First-principles data

| compound | symmetry | system | observed | method | remark | result |
|---|---|---|---|---|---|---|
| Ruddlesden–Popper Nb2SrLi2O7 | #63 | -1.5% biaxial strain parallel to (001) | - | HSE06@PBE | - | computed band gap E_g 3.72 eV |
| low quartz (SiO2) | - | +1% biaxial strain parallel to (0001) | - | PBE+D3(BJ) | - | elastic strain energy 0.565 meV per atom; ⟨σ_∥⟩ (tension positive) 0.852 GPa |
| rhombohedral LiHSbNbO6 | #146 | - | - | SevenNet-l3i5+D3(BJ) (machine-learned potential) | - | heat of formation -1.75 eV/atom |
| hexagonal Co3Mn3AsSbP | #174 | at a pressure of 2.5 GPa | - | PBE | - | volume change -1.588 % |
| paratellurite (TeO2) | - | - | a = 4.808, c = 7.612 Å (X-ray diffraction), density = 5.9 g/cm³ | PBE | - | cell parameter a 4.976 Å; c lattice constant 7.628 Å; crystal density 5.613 g/cm^3; mean nearest-neighbour distance 1.912 Å |
| trigonal FeLa3O6 | #156 | - | - | PBE | - | heat of formation -2.73 eV/atom |
| hexagonal WSiC2 | #186 | - | - | PBE | - | DOS within ~0.2 eV of E_F 0.354 states/eV per atom |
| rhombohedral InV3O6 | #146 | in the V3GaO6 lattice | - | PBE | - | maximum local spin moment 1.192 Bohr magnetons |
| trigonal ScGa2N3 | #156 | - | - | vdW-DF-cx | - | mean atomic volume 12.6 Å³ per atom |
| GaS | - | two-dimensional (2D) nanosheet | - | PET-OMat-S+D3(BJ) (machine-learned potential) | - | lowest optical-branch frequency at the BZ center (negative for an imaginary mode) 64.86 cm⁻¹ |
| trigonal Ga2In2SSe3 | #156 | -2% biaxial strain parallel to (0001) | - | PET-MAD-S 1.6+D3(BJ) (machine-learned potential) | without LO-TO splitting | highest Γ-point phonon frequency 319 cm⁻¹ |
| monoclinic Sn3S2Se | #12 | C2/m-ordered | - | r2SCAN | doubtful: it includes the strain energy of another functional's geometry | energy per atom referenced to the Immm atomic arrangement -2.047 meV per atom |
| monoclinic SnGeC2 | #8 | +0.5% biaxial strain parallel to (001) | - | PBEsol | - | hole eff. mass (directional harmonic avg.) 0.373 m_e; elastic strain energy 0.748 meV per atom; ⟨σ_∥⟩ (tension positive) 1.987 GPa |
| trigonal TiO2 | #152 | - | TiO2 (P42/mnm): volume = 10.39 Å³/atom (diffraction) | rSCAN | - | mean atomic volume 19.7 Å³ per atom |
| orthorhombic NbW3 | #65 | - | - | MACE-MPA-0 (machine-learned potential) | without LO-TO splitting | highest Γ-point phonon frequency 219 cm⁻¹ |
| orthorhombic WGd3B7 | #63 | - | - | PBE+U | - | heat of formation -0.50 eV/atom |
| orthorhombic NiTaSi2 | #25 | in the HfNiSi2 lattice | - | PBE | - | DOS within ~0.4 eV of E_F 0.479 states/eV per atom |
| cubic Zr3HfC4 | #221 | +1.2% biaxial strain parallel to (110) | - | PBE | - | computed band gap E_g 0.00 eV |
| MgMn4S6 | R-3 | -2.4% biaxial strain in the (0001) plane | - | PBEsol | - | out-of-plane strain ε_⊥ for the (0001) orientation 0.544 % |
| rhombohedral ScAsSe2Te | #160 | in the ScSbSe2Te lattice | - | B3LYP | - | computed band gap E_g 0.99 eV |
| monoclinic Ni2Pt2GeSi3 | #6 | -1.5% axial strain in the [100] direction | - | WC | - | DOS within ~0.2 eV of E_F 0.267 states/eV per atom |
| monoclinic VTa3Se10 | #8 | - | - | PBE | - | DOS within ~0.4 eV of E_F 0.520 states/eV per atom |
| rhombohedral NiCoV2Si8 | #160 | - | - | SevenNet-l3i5 (machine-learned potential) | without LO-TO splitting | highest Γ-point phonon frequency 477 cm⁻¹ |
| Cd2PF | R-3m | at 5 GPa | - | LDA | - | computed band gap E_g 0.00 eV |